crystal, space group, case, functional, remark, result, observed
cubic CdMg₃O₄, Pm-3m, under biaxial strain of -1% in the (111) plane, AM05, -, "energy relative to the unstrained structure 2.322 meV atom⁻¹; average in-plane normal stress (+ tensile, − compressive) -3.291 GPa", -
wurtzite SiGe, P6₃mc, under biaxial strain of -2.4% in the (11-20) plane, GGA-PBEsol, -, strain perpendicular to the (11-20) plane 1.364 %, -
Hf3ZrO8, I-42m, +2% biaxial strain in the (001) plane, GGA-PBE, -, a-axis length 5.189 angstrom; c 10.41 angstrom; crystallographic density Dx 8.943 g/cm^3; ⟨dNN⟩ 2.083 angstrom; minimum first-shell coordination distance d_min of O 2.078 angstrom; largest O–ligand distance in the first coordination shell 2.101 angstrom, -
trigonal Zn₃Cd₃Se₂Te₄, P3m1, -, Stillinger-Weber (force field), without LO-TO splitting, highest-frequency Γ mode without LO–TO splitting 297 cm^-1, -
orthorhombic Al₂InYN₄, Pmmm, -, MACE-MPA-0 (machine-learned potential), -, lowest zone-centre optic mode frequency (negative when imaginary) -340.1 cm^-1, -
cubic tin monotelluride, -, -, r²SCAN, doubtful: it includes the strain energy of another functional's geometry, formation energy per atom -0.26 eV per atom, "formation enthalpy -61.2 kJ/mol, or -0.317 eV/atom (NaCl structure (B1), 298 K)"
orthorhombic CuPF₄, Cmmm, under 12 GPa, GGA-PBEsol, -, a-axis length 6.226 angstrom; cell length b 6.337 angstrom; c 3.400 angstrom; crystallographic density Dx 4.221 g/cm^3; ⟨dNN⟩ 1.891 angstrom; average distance from the P site to its 6 nearest neighbors 2.002 angstrom, -
Sr2ZnS3, Pnma, +1.2% biaxial strain in the (001) plane, GGA-PBE, -, electron effective mass 0.37 m₀, -
trigonal SnCdCu₂O₄, P-3m1, "ε_biax = +3.6% in the (0001) plane, all other strains zero", GGA-PBEsol, -, ⟨dNN⟩ 1.923 angstrom; minimum first-shell coordination distance d_min of Cu 1.766 angstrom; largest Cu–ligand distance in the first coordination shell 1.858 angstrom, -
monoclinic Pd₄SiGe₃, Pm, -, GGA-PBE, -, formation energy per atom -0.47 eV per atom, -
tetragonal TiNbPb₂O₆, P4/mmm, -, AM05, -, mean atomic volume 12.7 Å³ per atom, -
wurtzite GaAs, P63mc, -1.5% biaxial strain in the (0001) plane, PET-OMAD-S (machine-learned potential), -, "energy relative to the unstrained structure 4.941 meV atom⁻¹; average in-plane normal stress (+ tensile, − compressive) -2.381 GPa", -
tetragonal SnSi₃, P-4m2, -, HSE06@PBE, -, calculated energy band gap 0.70 eV, -
Mg5Cd3Se8, P222, -, WC, -, electron effective mass 0.15 m₀, -
rhombohedral AlGaO₃, R3c, "+1% [1-100] uniaxial strain, lateral dimensions fixed", GGA-PBEsol, -, ⟨dNN⟩ 1.890 angstrom; minimum first-shell coordination distance d_min of O 1.878 angstrom; largest O–ligand distance in the first coordination shell 2.104 angstrom, -
YNbO4, P4/nbm, -, r²SCAN, -, highest phonon frequency at q = 0 for the cell used in the calculation 849.8 cm^-1, -
monoclinic ZnSnS₂, Pm, -, rVV10, -, mean atomic volume 26.0 Å³ per atom, -
Zn3Sb2O8, P21/c, -, GGA-PBEsol, -, mean atomic volume 13.4 Å³ per atom, -
Sr2HfMnO6, P4/mmm, -, GGA-PBEsol, not the ground state, net magnetic moment μ 0.30 Bohr magnetons per atom, -
trigonal B₃As₂Sb, P3m1, under uniaxial strain of -0.8% in the [0001] direction, GGA-PBEsol, -, energy relative to the unstrained structure 0.914 meV atom⁻¹; uniaxial stress σ (positive in tension) -2.390 GPa, -
monoclinic MgCdSn₃Se₅, Cm, -, PET-MAD-S 1.6 (machine-learned potential), -, incompressibility 43 GPa, -
tetragonal Bi₂MnY, I4/mmm, -, GGA-PBE, -, formation energy per atom -0.29 eV per atom, -
orthorhombic perovskite barium titanium oxide, -, under biaxial strain of +2% in the (001) plane, MACE-MPA-0 (machine-learned potential), -, "energy relative to the unstrained structure 9.538 meV atom⁻¹; average in-plane normal stress (+ tensile, − compressive) 5.410 GPa", -
HfO2, P42/nmc, -2.4% biaxial strain in the (001) plane, GW (G₀W₀@LDA), -, calculated Eg^dir 6.588 eV, unstrained HfO2 (phase not stated): smallest direct gap 5.9 eV
orthorhombic Ir₂MoZrSi₂, Pmc2₁, -, GGA-PBE, -, mean atomic volume 15.3 Å³ per atom, -
hexagonal AlBiLa₂O₆, P-6m2, using the La₂YAlO₆ cell parameters, r²SCAN, doubtful, electron effective mass 2.76 m₀, -
tetragonal Zr₂PbSrO₆, I-42m, using the SrPbTi₂O₆ cell parameters, GGA-PBEsol, -, ⟨dNN⟩ 2.077 angstrom; average distance from the Zr site to its 6 nearest neighbors 1.998 angstrom, -
B2 CoFe, -, -, r²SCAN, without LO-TO splitting, highest-frequency Γ mode without LO–TO splitting 276 cm^-1, -
SnSi5C2Ge4, Pm, -0.5% biaxial strain in the (001) plane, GGA-PBEsol, -, largest Si–ligand distance in the first coordination shell 2.501 angstrom; strain perpendicular to the (001) plane 0.385 %, -
4H-copper, -, -, GGA-PBEsol, -, mean atomic volume 11.3 Å³ per atom, Cu (Fm-3m): volume 11.81 Å³/atom (diffraction)
rhombohedral Bi₂PdPtLa₂, R3m, -, SevenNet-0 (machine-learned potential), -, formation energy per atom -1.02 eV per atom, -
monoclinic hafnium titanate, Pc, under biaxial strain of -0.8% in the (001) plane, GGA-PBEsol, -, "energy relative to the unstrained structure 1.485 meV atom⁻¹; average in-plane normal stress (+ tensile, − compressive) -2.748 GPa", -